First-principles data

| Formula | Symmetry | System | Functional | Remark | Result | experiment |
|---|---|---|---|---|---|---|
| TlPaO₃ | Pm3̄m | - | r2SCAN meta-GGA | - | rigidity modulus 61 GPa; Young's modulus of elasticity 161 GPa | - |
| hafnium mononitride (101̄1) surface | P6₃/mmc | - | r2SCAN meta-GGA | - | surface energy σ 2.3 J/m^2 | - |
| Cd3MnTe4 | Pmm2 | - | Boltzmann equation in r2SCAN | without scattering by spins | max/min LTC anisotropy at 300 K (DFT-r2SCAN + BTE) 1.11; lowest principal lattice thermal conductivity at 300 K from the phonon Boltzmann equation with r2SCAN force constants 4.54 W/m-K; r²SCAN-calculated mean κ_ph at 300 K 4.7 W/m-K | - |
| magnesium aluminum oxide spinel | Fd3̄m | - | r2SCAN+rVV10 | - | incompressibility 203 GPa | bulk modulus = 192 GPa (spinel, single crystal, 300 K, high-pressure single-crystal X-ray diffraction) |
| Sc₃TaRu₄ | Im3̄m | spin-orbit: if heavy | the Boltzmann equation for a metal (r2SCAN, scaled by Ziman's formula, with PBEsol's spin-orbit correction) | - | phonon-limited resistivity at 77 K from the Ziman formula (r2SCAN, including any spin-orbit correction) 0.59 μΩ·cm | - |
| Cu₃GeSe₄ (111) surface | I4̄2m | - | r2SCAN+rVV10 | - | surface energy σ 0.7 J/m^2 | - |
| body-centered cubic vanadium metal | - | - | r2SCAN meta-GGA | - | density ρ 6.38 g/cm³; energy relative to competing phases -1 meV/atom; cohesive energy per atom 4.65 eV per atom; DOS at E_F 1.67 per eV per atom | density = 5.96 g/cm³ (bcc, 293 K), cohesive energy = 123 kcal/mol (298 K) |
| GeSi3 | P-4m2 | - | r2SCAN meta-GGA | - | lattice contribution to the thermal conductivity at 300 K, maximized over direction (Boltzmann equation, r2SCAN functional) 92.48 W/m-K | - |
| InGeTe₃ | R3̄ | - | HSE06 hybrid DFT | - | calculated energy band gap 1.1 eV | - |
| Fe₂CuGe₂ | Pnma | - | r2SCAN meta-GGA | - | rigidity modulus 58 GPa; Young's modulus of elasticity 151 GPa | - |
| Sr4TlSn3 | Pmm2 | - | r2SCAN meta-GGA | - | incompressibility 35 GPa | - |
| CsLaNb₂O₇ | P4/mmm | - | a fit to the RPA's screening (on r2SCAN's bands) | - | screening parameter 1.36 Å⁻¹ | - |
| PdGe₂ | Pnnm | - | r2SCAN meta-GGA | - | volume per atom 18 Å^3/atom | - |
| Ba₂Si₅N₈ | Pmn2₁ | - | r2SCAN meta-GGA | - | incompressibility 174 GPa | - |
| Ag₂BeSnS₄ | I4̄2m | - | PBEsol, with HSE06's band energies | - | n-type weighted mobility μ_n(m_d*/m_0)^(3/2) 51 cm²/Vs; electron mobility along the c axis of a tetragonal, trigonal or hexagonal crystal 360 cm²/Vs | - |
| K2VTe3O12 | R-3m | - | HSE06 hybrid DFT | - | calculated energy band gap 2.4 eV | - |
| ordered Ga₀.₇₅Al₀.₂₅N | P3m1 | - | r2SCAN meta-GGA | - | magnetization M 0.0 μB/atom | - |
| KSb₂Se₄ (011) surface | P1̄ | - | r2SCAN+rVV10 | - | surface energy σ 0.3 J/m^2 | - |
| Ti₃CoN | Cmcm | - | r2SCAN meta-GGA | the magnetic order is undecided | maximum magnetic moment on an individual atom 0.82 μB; magnetic polarization J 0.00 T; magnitude of the spin polarization at the Fermi level 0.00 %; E(lowest non-FM order) − E(FM) -3 meV per magnetic atom | - |
| Pd8Sn2Ge | P4/mmm | (102) surface | r2SCAN meta-GGA | - | workfunction 4.4 eV | - |
| AcNiZn2 | Pnma | - | r2SCAN, for the best-conducting or the mean polarisation | - | lowest plasmon energy for the most conductive or the average polarisation 12.37 eV | - |
| AgCd₂InS₄ | I4̄2m | - | r2SCAN+rVV10 | - | volume per atom 25 Å^3/atom | - |
| olivine-type Mg₂SiSe₄ | - | - | r2SCAN+rVV10 | - | heat of formation -1.1 eV per atom | - |
| HfTaN (110) surface | P4/nmm | - | GGA-PBEsol | - | surface energy σ 2.1 J/m^2 | - |